First-principles data

## MoSeTe, ultrathin sheet
DFT-LDA results
remark: doubtful
ionization potential: 5.05 eV

## BeZnSe2 in I-42d, (110) surface, 7.8 Å film
HSE06@PBE results
ionization potential: 6.52 eV

## Ba2HF3 (11-20) surface in No. 160, slab thickness = 4.4 Å
PBE+D3(BJ) results
ionization potential: 4.02 eV

## Mg2CdZnO4 in P3m1, (11-20) surface, 5.1 Å film
DFT (PBE) results
ionization potential: 5.53 eV

## Zn2SeS (11-20) surface in No. 156, slab thickness = 5.8 Å
DFT (PBEsol) results
ionization potential: 6.05 eV

## CdZnS2 (11-20) surface in No. 156, slab thickness = 7.9 Å
DFT (PBE) results
ionization potential: 6.17 eV

## Bi2Sb2SeTe5 in No. 6, ultrathin sheet, 2-layer stack
PBE+D3(BJ) results
remark: doubtful
ionization potential: 5.05 eV

## NbOBrI in No. 5, ultrathin sheet, 2-layer stack
PBE+D3(BJ) results
ionization potential: 5.31 eV

## HfZrO4 (010) surface in No. 7, slab thickness = 10.1 Å
DFT (PBEsol) results
ionization potential: 7.09 eV

## AlNbO4 in Cmmm, (010) surface, 12.9 Å film
DFT-LDA results
ionization potential: 7.35 eV

## SnSi3 (11-20) surface in No. 156, 6.0 Å slab, dangling bonds saturated with H
DFT (PBE) results
ionization potential: 5.17 eV

## ThPdSn (110) surface in No. 216, slab thickness = 14.2 Å
hybrid DFT (HSE06) results
ionization potential: 3.61 eV

## InGaAlAs3 (11-20) surface in No. 156, slab thickness = 10.3 Å
DFT (PBEsol) results
ionization potential: 5.06 eV

## CuPt-ordered InAlP2 (11-20) surface, slab thickness = 4.0 Å
rVV10 results
ionization potential: 5.82 eV

## In2AlPAs2 (010) surface in No. 8, slab thickness = 6.2 Å
RPBE results
ionization potential: 5.04 eV

## Sn3PtSe8 in No. 12, ultrathin sheet, 2-layer stack
vdW-DF-cx results
ionization potential: 5.81 eV

## ThAgPO, (100) film, about 8 Å thick (on the ordered crystal's own axes), with Hf for the outermost Th
DFT-LDA results
ionization potential: 4.25 eV

## Sb2Se3 in No. 62, ultrathin sheet, 4-layer stack
hybrid DFT (HSE06) results
ionization potential: 5.36 eV
expt.: Sb2Se3 (orthorhombic, Pbnm setting, Pnma): ionisation energy 5.13 eV ((100) face, XPS valence band edge and secondary electron cut-off)

## SrTe, (110) film, about 9 Å thick, with Pb for the outermost Sr
DFT (r2SCAN) results
ionization potential: 5.15 eV

## CdScInO4 (11-20) surface in No. 160, slab thickness = 8.7 Å
HSE06+D3(BJ) results
ionization potential: 6.37 eV

## HfTiO4 (010) surface in No. 14, slab thickness = 9.5 Å
DFT-LDA results
ionization potential: 7.89 eV

## orthorhombic tridymite (SiO2) in C2221, (110) surface, 8.7 Å film
DFT (PBEsol) results
ionization potential: 8.28 eV
expt.: SiO2 (amorphous): ionisation energy 9.4 eV

## TlSbTe2 (11-20) surface in No. 166, slab thickness = 4.5 Å
DFT (PBE) results
ionization potential: 4.68 eV

## SnGeO4 (010) surface in No. 65, slab thickness = 6.6 Å
DFT (PBEsol) results
ionization potential: 7.74 eV

## La2GaAlO6 (100) surface in No. 87, slab thickness = 8.1 Å
DFT (PBEsol) results
ionization potential: 6.17 eV

## MgCdTe2 (11-20) surface in No. 160, slab thickness = 4.6 Å
HSE06@PBE results
ionization potential: 6.14 eV

## cubic diamond (C), (111) facet, 4.1 Å slab, dangling bonds saturated with H
r²SCAN+rVV10 results
ionization potential: 4.17 eV

## SnPtSeS3, ultrathin sheet
DFT (PBE) results
ionization potential: 5.73 eV

## BiSbTe3 in No. 160, ultrathin sheet, 2-layer stack
DFT (PBEsol) results
remark: doubtful
ionization potential: 4.85 eV

## wurtzite CdTe (10-10) surface, slab thickness = 12.1 Å
DFT (r2SCAN) results
ionization potential: 5.54 eV
expt.: CdTe (F-43m): ionisation energy 5.9 eV (sum of gap and electron affinity)

## MgCd2C3N6 (010) surface in No. 12, slab thickness = 10.3 Å
DFT (r2SCAN) results
ionization potential: 5.12 eV

## KNaF2 (11-20) surface in No. 166, slab thickness = 3.5 Å
DFT (PBEsol) results
ionization potential: 6.10 eV